Calculated properties

crystal  space group  case  theory  remark  highest zone-center phonon frequency [cm⁻¹]  lab value
magnesium nickel titanium oxide MgNiTi2O6  R3  -  rigid-ion Morse (force field)  without LO-TO splitting  799  -
intermetallic SrAl4  I4/mmm  ε_[001] = -1.5%, uniaxial  GGA-PBE  without LO-TO splitting  374  -
intermetallic WMo  Cmmm  +4.5% biaxial strain parallel to (010), zero out-of-plane strain  EAM (force field)  without LO-TO splitting  225  -
rutile GeO2  -  -  PET-OMat-S (machine-learned potential)  without LO-TO splitting  782  highest zone-centre phonon = 870 cm⁻¹ (rutile, single crystal, nonpolarized backscattering Raman)
Sb2Te3  R-3m  biaxially strained by +0.5% in the (0001) plane  PET-MAD-S 1.6+D3(BJ) (machine-learned potential)  without LO-TO splitting  178  unstrained Sb2Te3 (rhombohedral, R-3m): highest zone-centre phonon = 165 cm⁻¹ (Raman spectroscopy)
aluminum antimonide AlSb  Pa-3  -  GGA-PBEsol  without LO-TO splitting  297  AlSb (F-43m): highest zone-centre phonon = 319 cm⁻¹ (infrared reststrahlen reflectivity)
alpha-cristobalite SiO2  P41212  -  r2SCAN meta-GGA  without LO-TO splitting  1199  highest zone-centre phonon = 1196 cm⁻¹ (powder, infrared spectroscopy)
Hf3S5Se  -  sheet, +0.75% biaxial strain in its plane  PET-OMAD-S+D3(BJ) (machine-learned potential)  without LO-TO splitting  312  -
zinc-blende CuCl  F-43m  ε_[110] = +3%, uniaxial  GFN1-xTB (tight binding)  without LO-TO splitting  220  unstrained CuCl (F-43m): highest zone-centre phonon = 166 cm⁻¹ (4.2 K, inelastic neutron scattering)
half-Heusler ZrCoBi  -  -  DFT-LDA  without LO-TO splitting  229  -
tantalum niobium carbide Ta2Nb3C5  R-3m  -  PET-MAD-S 1.6 (machine-learned potential)  without LO-TO splitting  603  -
SnGeO4  P21/c  +1.6% biaxial strain in the (001) plane  GGA-PBEsol  without LO-TO splitting  671  -
ZrS2  -  sheet  DFT-LDA  without LO-TO splitting  350  -
rock-salt TiN  Fm-3m  biaxially strained by +1.5% in the (110) plane  MEAM (force field)  without LO-TO splitting  543  -
strontium calcium titanium oxide SrCaTi2O6  I-42m  -  r2SCAN meta-GGA  without LO-TO splitting  830  -
rutile ZnF2  P42/mnm  -  GGA-PBE  without LO-TO splitting  484  highest zone-centre phonon = 522 cm⁻¹ (rutile, B2g Raman)
NiAs-type BaO  P63/mmc  +0.5% biaxial strain in the (0001) plane  r2SCAN meta-GGA  without LO-TO splitting  429  unstrained BaO (Fm-3m): highest zone-centre phonon = 146 cm⁻¹ (infrared TO mode)
B2NP  P3m1  -  RPBE  without LO-TO splitting  963  -
CdZnSSe  P3m1  ε_[0001] = +2.4%, uniaxial  Stillinger-Weber (force field)  without LO-TO splitting  422  -
intermetallic BaAgBi  P63/mmc  1 GPa  GGA-PBEsol  without LO-TO splitting  135  -
LiInO2  I41/amd  +3.6% biaxial strain in the (001) plane, other dimensions held  GGA-PBEsol  without LO-TO splitting  488  -
NiO  P42/mmc  +2% uniaxial strain along [100]  DFT-LDA  without LO-TO splitting  698  unstrained NiO (R-3m): highest zone-centre phonon = 398.6 cm⁻¹ (295 K, infrared reflectivity)
intermetallic FePtNi6  P4/mmm  -  PET-OMat-S (machine-learned potential)  without LO-TO splitting  273  -
lead titanium tin oxide Pb2TiSnO6  Amm2  -  GGA-PBEsol  without LO-TO splitting  770  -